First-principles data

1. La₂PbSnO₆ (space group R-3): r²SCAN (remark: without LO-TO splitting) ω_max(Γ) 610 cm⁻¹
2. KAgZn₃O₄ (space group Cm): r²SCAN formation enthalpy -1.3 eV atom⁻¹
3. RuPt₂Ag (space group P4/mmm): GGA-PBEsol mean density of states in a window of roughly ±0.2 eV centred on EF 1.029 states/eV per atom, average vF 3.573 10⁵ m/s, shear modulus (VRH average) 95.23 GPa, Young's modulus (Voigt–Reuss–Hill average) 251.3 GPa, c11 429.4 GPa, c12 121.8 GPa
4. KSnGaF6 (space group P312): GGA-PBEsol electron band mass 0.66 m0
5. Ta2VC3 (space group P4/nmm): HSE formation enthalpy -0.6 eV atom⁻¹
6. HfPt₄S₁₀ (space group C2/m): HSE calculated energy gap 1.6 eV
7. NiAuTe (space group F-43m): HSE bulk modulus B 110 GPa
8. Zr₃Ni (space group P4/mmm): EAM (force field) average volume per atom 19 Å³ per atom
9. aluminum antimonide (AlSb) (space group P4₂/mnm): HSE calculated smallest valence-to-conduction band gap at the same k-point 1.563 eV; vs experiment: AlSb (F-43m): smallest direct gap 2.22 eV
10. LiNbO3-type ZnGeO3 (space group R3c): mBEEF average volume per atom 10 Å³ per atom
11. YMnIr₂Al (space group I-4m2): HSE (remark: not the ground state) net magnetic moment μ 0.9 μ_B/atom
12. Fr₂Ga₂Bi₂O (space group C2/m): HSE average volume per atom 34 Å³ per atom
13. Al₃PAs₂ (space group Imm2), +1.5% isotropic strain within the (001) plane: PET-OMat-S (machine-learned potential) average volume per atom 23 Å³ per atom
14. Ta₂Ti₂Ir₃Rh (space group Fmmm): HSE calculated energy gap 0.0 eV
15. GaIn4P2As3 (space group I-4m2): HSE calculated smallest valence-to-conduction band gap at the same k-point 0.820 eV
16. Cs2SeI4 (space group I4/mmm): PET-MAD-S 1.6 (machine-learned potential) (remark: without LO-TO splitting) ω_max(Γ) 137 cm⁻¹
17. Na₃LuBr₆ (space group R3): PBEsol+D3 formation enthalpy -2.0 eV atom⁻¹
18. CaAlBiO (space group P6₃mc): GGA-PBEsol c13 25.58 GPa, c33 80.61 GPa, c44 27.08 GPa, VRH Poisson's ratio 0.257, speed of sound (longitudinal, polycrystalline) 4.063 km s⁻¹, aggregate shear-wave velocity VS 2.324 km s⁻¹
19. tantalum diselenide (TaSe₂) (space group R-3m), +1% isotropic strain within the (0001) plane: optB88-vdW softest optical mode frequency at q = 0 (negative if unstable) 139.6 cm⁻¹
20. α-tantalum hemicarbide (space group P-3m1): SG4 average volume per atom 14 Å³ per atom; vs experiment: volume 13.77 Å³/atom (293 K, diffraction)
21. Y₂ZnIn (space group Fm-3m): LDA softest optical mode frequency at q = 0 (negative if unstable) 107.6 cm⁻¹
22. MgB₂C₂ (space group Pnnm): GGA-PBEsol (remark: without LO-TO splitting) ω_max(Γ) 1155 cm⁻¹
23. Zr₅Cr (space group P4/mmm): r²SCAN+rVV10 average volume per atom 21 Å³ per atom
24. MgCd₂BeSe₄ (space group Pm): GGA-PBEsol electron band mass 0.13 m0
25. Mo2SiGe (space group Pmmm): r²SCAN density 8.175 g/cm³, ⟨dNN⟩ 2.555 Å, a-axis length 3.285 Å, lattice constant b 3.915 Å, c-axis length 4.621 Å, mean distance between the molybdenum site and the 12 closest atoms 2.806 Å
26. In₃GaP₂Sb₂ (space group C2/m), at the lattice parameters of In₃GaAs₂Sb₂: r²SCAN ⟨dNN⟩ 2.765 Å, mean distance between the phosphorus site and the 6 closest atoms 2.788 Å
27. Y₂PtP (space group Amm2): HSE (remark: without LO-TO splitting) ω_max(Γ) 245 cm⁻¹
28. CaZn₂In (space group Fm-3m): WC average volume per atom 20 Å³ per atom
29. magnesium orthogermanate (Mg₂GeO₄) (space group Fd-3m), +1% isotropic strain within the (001) plane: GGA-PBEsol strain energy 1.807 meV/atom, mean in-plane normal stress in the tension-positive convention 2.827 GPa
30. monoclinic aluminum niobate, -2% isotropic strain within the (001) plane: LDA average volume per atom 11 Å³ per atom
31. tI16-B₂CO, external pressure of 5 GPa: GGA-PBEsol average volume per atom 6 Å³ per atom
32. V3CrB8 (space group P6/mmm): GGA-PBEsol VRH Poisson's ratio 0.179, speed of sound (longitudinal, polycrystalline) 10.68 km s⁻¹, aggregate shear-wave velocity VS 6.675 km s⁻¹, Debye temperature (elastic) 1113 K